DFT results

crystal & space group & system & functional & remark & result & experiment \\
\hline
Sc3LaC & Pm-3m & - & rSCAN & - & D(E) averaged from about 0.2 eV below to about 0.2 eV above E$_{F}$ 1.393 states/eV per atom & - \\
HfNiGeSi & Pmn21 & - & GGA-PBEsol & - & a-axis lattice constant 3.879 Å; b-axis lattice constant 5.713 Å; c 5.289 Å; mass density 9.575 g/cm^3; average nearest-neighbor distance 2.435 Å & - \\
Hf3Ta2S6Se4 & P3m1 & +1.2% biaxial strain in the (0001) plane & r²SCAN & - & D(E) averaged from about 0.4 eV below to about 0.4 eV above E$_{F}$ 0.284 states/eV per atom & - \\
Hf$_{2}$Zr$_{2}$NbN$_{5}$ & I4/mmm & P = 2.5 GPa & rSCAN & - & D(E) averaged from about 0.2 eV below to about 0.2 eV above E$_{F}$ 0.296 states/eV per atom & - \\
TiSiC$_{2}$ & P3m1 & - & HSE & - & calculated band gap 1.89 eV & - \\
BaYAgCuO$_{5}$ & P4mm & +1% biaxial strain parallel to (001) & SCAN & - & magnetic moment 0.10 μB per atom & - \\
Cd$_{2}$ZnS$_{2}$Se & P3m1 & - & GW (G₀W₀@PBE) & - & calculated band gap 1.18 eV & - \\
WSSe & - & freestanding sheet & HSEsol & - & calculated minimum direct band gap 2.398 eV & - \\
Nb2TiO6 & P-3m1 & - & GGA-PBEsol & doubtful & maximum local spin moment 0.490 μ_B & - \\
BiAlS$_{3}$ & R3c & P = 1.5 GPa & GGA-PBEsol & - & a-axis lattice constant 6.586 Å; c 16.34 Å; mass density 5.392 g/cm^3; average nearest-neighbor distance 2.447 Å; minimum first-shell coordination distance d$_{min}$ of Al 2.371 Å; distance from Al to its farthest first-shell neighbor 2.463 Å & - \\
GaB3N2Sb2 & Pmm2 & - & rVV10 & - & atomic volume 16.0 Å3/atom & - \\
AgCu$_{7}$O$_{4}$ & R$\bar{3}$m & uniaxial strain ε = -1.5% along [1$\bar{1}$00] & GGA-PBE & - & a-axis lattice constant 6.081 Å; c 15.64 Å; mass density 6.074 g/cm^3; average nearest-neighbor distance 1.889 Å; minimum first-shell coordination distance d$_{min}$ of O 1.834 Å; distance from O to its farthest first-shell neighbor 1.908 Å & - \\
K4SbTaO6 & P3 & - & SevenNet-l3i5+D3(BJ) (machine-learned potential) & - & formation energy from the elements -1.97 eV per atom & - \\
ZrPdSn & F$\bar{4}$3m & +0.75% biaxial strain parallel to (111) & GGA-PBEsol & - & atomic volume 21.1 Å3/atom & unstrained ZrPdSn (F-43m): volume 21.05 Å³/atom (diffraction) \\
Si$_{2}$CO$_{6}$ & C2 & P = 5 GPa & GGA-PBEsol & - & atomic volume 9.8 Å3/atom & - \\
BaSrZrTiO6 & F-43m & +2% biaxial strain in the (001) plane & rigid-ion Morse (force field) & - & atomic volume 13.8 Å3/atom & - \\
KFeF$_{3}$ & P4/mmm & - & DFT-LDA & - & calculated band gap 0.00 eV & - \\
MgZnO2 & R-3m & -3% uniaxial strain along [0001], other dimensions held & DFT-LDA & - & E$_{strain}$ 9.319 meV atom⁻¹; uniaxial stress (tension positive) -10.90 GPa & - \\
Al5InN4As2 & Cm & +2.4% uniaxial strain along [001] & GGA-PBEsol & - & D(E) averaged from about 0.4 eV below to about 0.4 eV above E$_{F}$ 0.043 states/eV per atom; E$_{strain}$ 1.132 meV atom⁻¹; uniaxial stress (tension positive) 0.212 GPa & - \\
rock-salt RbI & Fm$\bar{3}$m & - & GGA-PBEsol & - & formation energy from the elements -1.66 eV per atom & formation enthalpy -79 kcal/mol (298 K) \\
BaSrZr2O6 & P4/mmm & - & DFT-LDA & doubtful: it includes the strain energy of another functional's geometry & energy relative to the Amm2 phase 0.12 meV atom⁻¹ & - \\
Ge$_{3}$SiO$_{8}$ & C2 & +2% biaxial strain parallel to (001) & r²SCAN & - & atomic volume 15.0 Å3/atom & - \\
LiMnSeTe & Cm & uniaxial strain ε = -1.5% along [100] & GGA-PBEsol & - & D(E) averaged from about 0.4 eV below to about 0.4 eV above E$_{F}$ 0.275 states/eV per atom; maximum local spin moment 3.867 μ_B; uniaxial stress (tension positive) -0.577 GPa & - \\
Hf$_{2}$ZrTiO$_{8}$ & R3m & P = 2 GPa & GGA-PBE & - & direction-averaged hole mass m$_{h}$ (harmonic mean) 0.744 m_e & - \\
Fe$_{2}$Ni & P$\bar{3}$m1 & - & WC & - & magnetic moment 1.94 μB per atom & - \\
SnGeSi$_{14}$ & P$\bar{4}$2m & - & DFT-LDA & doubtful: it includes the strain energy of another functional's geometry & formation energy from the elements 0.05 eV per atom & - \\
Ca$_{2}$TiPtO$_{6}$ & C2/m & +0.5% biaxial strain parallel to (010) & GGA-PBEsol & - & direction-averaged hole mass m$_{h}$ (harmonic mean) 2.836 m_e; E$_{strain}$ 0.543 meV atom⁻¹; mean biaxial stress (tension positive) 1.945 GPa & - \\
TiMoAlC & P$\bar{3}$m1 & biaxially strained by +3% in the (0001) plane, cell otherwise fixed & GGA-PBE & - & D(E) averaged from about 0.2 eV below to about 0.2 eV above E$_{F}$ 0.304 states/eV per atom & - \\
rutile SnO$_{2}$ & - & +2% biaxial strain parallel to (001) & PBE+D3 & - & E$_{strain}$ 7.677 meV atom⁻¹; mean biaxial stress (tension positive) 4.695 GPa & - \\
Hf$_{2}$N$_{2}$O & I4/mmm & - & GGA-PBEsol & - & static dielectric constant ε$_{0}$ 12.5 & - \\
cubic CsPbBr$_{3}$ & - & - & DFT-LDA & - & CBM effective mass 0.17 m_e & - \\
Mg$_{2}$GdAg$_{9}$ & P6$_{3}$/mmc & - & PBE+U & - & a-axis lattice constant 5.552 Å; c 18.31 Å & - \\